Computed values

When NaLaZr2O6 [R3] is calculated with sX-LDA, the computed electronic band gap is 5.33 eV.
When Ni2CuAl [P4/mmm] is calculated with r²SCAN, the formation energy per atom is -0.39 eV per atom. In experiments on Ni2CuAl (alloy, Pm-3m), the formation enthalpy is -155.6 kJ/mol (high-temperature direct reaction calorimetry).
We ran SG4 on MgYAg2 [P4/mmm] and found that its formation energy per atom is -0.25 eV per atom.
When WAlGe [I4mm] is calculated with SCAN, the formation energy per atom is -0.04 eV per atom.
When Hf5TaVC3 [P3m1] is calculated with WC, the mean density of states in a window of roughly ±0.2 eV centred on E_F is 0.647 states/eV per atom, the spin polarization P close to the Fermi level is 4.67 % and the highest spin magnetic moment among all atomic sites is 1.083 μ_B.
We ran GGA-PBEsol on Ca3RuFe2O9 [P4/mmm] and found that its theoretical density is 4.875 g/cc, its mean nearest-neighbour (NN) spacing is 2.016 Å, its lattice parameter along the a axis is 3.749 Å, its lattice parameter c is 11.56 Å and its average of the 12 shortest interatomic distances from the Ca site is 2.682 Å.
When MgHgZn3Se5 [Imm2] is calculated with TASK, the m_h* (harmonic average over directions) is 0.450 m_e.
We ran MGGAC on ZrAu6Al [P4/mmm] and found that its mean density of states in a window of roughly ±0.2 eV centred on E_F is 0.539 states/eV per atom.
When W2Ru5Ir [Amm2] is calculated with GGA-PBEsol (remark: without LO-TO splitting), the maximum zone-center phonon frequency (no LO-TO splitting) is 246 cm^-1.
When CaPdSn [P21/c] is calculated with r²SCAN (remark: doubtful: this method may have relaxed the cell to another structure than the given one), the bulk modulus B_0 is 51 GPa.
We ran CAM-B3LYP on β-PbO [Pbcm] (+1.6% uniaxial strain along [001], other dimensions held) and found that its computed lowest direct bandgap is 6.342 eV. When unstrained PbO (P4/nmm) is measured, the smallest direct gap is 2.84 eV (300 K, optical absorption).
We ran r²SCAN on Y6ScInN8 [P2/m] (-0.8% uniaxial strain along [100]) and found that its volume is 13.9 Å³/atom.
We ran LDA on ZrTe2 [R-3m] and found that its bulk modulus B_0 is 32 GPa.
When ReCr8 [I4/mmm] is calculated with r²SCAN, the formation energy per atom is 0.24 eV per atom.
We ran r²SCAN on Zn6NAsBi2 [Fm-3m] and found that its formation energy per atom is 0.27 eV per atom.
When Pt5Cu [P4/mmm] is calculated with HSE, the bulk modulus B_0 is 245 GPa.
When Co4CuAl5 [R-3m] (+2% biaxial strain in the (0001) plane) is calculated with EAM (force field), the total energy per atom referenced to zero strain is 6.796 meV/atom and the half-trace of the in-plane stress tensor (compression negative) is 3.802 GPa.
When HfTiPd6 [P4/mmm] is calculated with PBEsol+DMFT, the largest persistent d-electron local moment in the paramagnet is 0.329 μ_B, the maximum instantaneous local moment of a d shell is 1.614 μ_B and the quasiparticle mass enhancement is 1.273.
When GaNi6Si [P4/mmm] is calculated with GGA-PBEsol, the volume is 10.7 Å³/atom.
We ran GGA-PBEsol on ZnIn2SnN4 [Pm] and found that its shear modulus (VRH average) is 57.39 GPa, its Young's modulus E in the Hill approximation is 151.1 GPa, its Voigt-Reuss-Hill Poisson ratio ν_VRH is 0.316, its longitudinal sound speed in the polycrystalline material is 5.634 km/s, its speed of sound (shear waves, polycrystal) is 2.920 km/s and its Debye characteristic temperature from elastic data is 399.2 K.
When La2Si2O7 [C2/m] is calculated with GGA-PBEsol (remark: doubtful), the m_h* (harmonic average over directions) is 1.270 m_e.
When Li2CdMg [F-43m] is calculated with GGA-PBEsol, the elastic stiffness coefficient c44 is 31.68 GPa and the Voigt-Reuss-Hill Poisson ratio ν_VRH is 0.281.
When Ti5In3 [Cmmm] is calculated with LDA (remark: doubtful: it includes the strain energy of another functional's geometry), the formation energy per atom is -0.17 eV per atom.
When Ag8Ni [I4/mmm] (+3% biaxial strain in the (001) plane) is calculated with HSE (remark: doubtful), the mean density of states in a window of roughly ±0.2 eV centred on E_F is 0.252 states/eV per atom.
We ran MVS on Rh2CuNiAl2 [Cmmm] and found that its mean density of states in a window of roughly ±0.4 eV centred on E_F is 0.561 states/eV per atom.
We ran LDA on Ru [Fm-3m] (-1% biaxial strain in the (111) plane) and found that its volume is 13.0 Å³/atom. As measured, unstrained Ru (P63/mmc) has a volume of 13.55 Å³/atom (diffraction).
When Pd3SeS5 [R3] (+2% biaxial strain in the (0001) plane, other dimensions held) is calculated with optB88-vdW, the mean density of states in a window of roughly ±0.2 eV centred on E_F is 0.351 states/eV per atom.
We ran PET-OMat-S (machine-learned potential) on Mn2Ir4TlAl [P4/mmm] (remark: not the ground state) and found that its lowest q = 0 optical phonon frequency ν_opt (minus sign if imaginary) is 81.01 cm^-1.
When Cd4SnSe5 [I4/mmm] (+1.5% uniaxial strain along [110]) is calculated with PET-OMat-S (machine-learned potential), the volume is 24.7 Å³/atom.
We ran r²SCAN on RhNiAgRu3 [Amm2] and found that its formation energy per atom is 0.51 eV per atom.
We ran HSEsol on C7F5N [Pc] (remark: doubtful) and found that its effective mass of electrons is 7.96 m_e.
When Pd4S [P-421c] is calculated with rev-vdW-DF2 (remark: doubtful: it includes the strain energy of another functional's geometry), the formation energy per atom is -0.15 eV per atom. As measured, it has a formation enthalpy of -67 kJ/mol (298 K).